Simulation summary

compound & symmetry & theory & bulk modulus K [GPa] & measured \\
\hline
CrP4 & C2/c & r2SCAN meta-GGA & 96 & bulk modulus = 132.3 GPa (powder, X-ray diffraction in a diamond anvil cell) \\
ordered Mg$_{4.5}$Zn$_{0.5}$In & P4/mmm & r2SCAN meta-GGA & 45 & - \\
BaGa2Te4 & Cccm & r²SCAN+rVV10 & 25 & - \\
As3 Ti4 & I-43d & r2SCAN meta-GGA & 141 & - \\
Al3 Ni1 Zr2 & R-3m & r2SCAN meta-GGA & 131 & - \\
Ca2LaFe3O8 & Pmc21 & r²SCAN+U & 149 & - \\
Ag1 Ca2 Pd3 Sb4 & P-4m2 & r2SCAN meta-GGA & 80 & - \\
B24 La1 Y3 & P4/mmm & r2SCAN meta-GGA & 179 & - \\
Al9 Ru2 & P2$_1$/c & r2SCAN meta-GGA & 102 & - \\
Fe1 Mn1 Sn4 & I4/mcm & r2SCAN meta-GGA & 69 & - \\
Ba2 Cu1 Pd6 Si1 & C2/m & r2SCAN meta-GGA & 82 & - \\
monoclinic Cu$_2$SiS$_3$ & - & r2SCAN meta-GGA & 88 & - \\
SnHPO$_4$ (stannous hydrogen phosphate) & P2$_1$/c & r²SCAN+rVV10 & 33 & - \\
Ti$_3$SiC$_2$ (titanium carbosilicide) & P6$_3$/mmc & r2SCAN meta-GGA & 193 & bulk modulus = 185.6 GPa (polycrystal, 298 K, resonant ultrasound spectroscopy) \\
Ca1 Mn1 O6 Sr3 & R-3c & r²SCAN+U & 114 & - \\
Hf2Co5GaB2 & P4/mbm & r2SCAN meta-GGA & 216 & - \\
F7 O5 V4 & P1 & r²SCAN+U & 32 & - \\
HfI$_3$ (hafnium(III) iodide) & P6$_3$/mcm & r²SCAN+rVV10 & 16 & - \\
Fe2 Ga5 Ti4 & P2/m & r2SCAN meta-GGA & 117 & - \\
Al10 La2 Ni1 & I4/mmm & r2SCAN meta-GGA & 81 & - \\
Al4 As4 Se1 Zn1 & R3m & r2SCAN meta-GGA & 73 & - \\
Dy5 In4 Pd2 & Pbam & r2SCAN meta-GGA & 74 & - \\
Cr2 O8 Sr1 Y1 & F222 & r²SCAN+U & 107 & - \\
K3 O12 S3 Yb1 & Cc & r2SCAN meta-GGA & 35 & - \\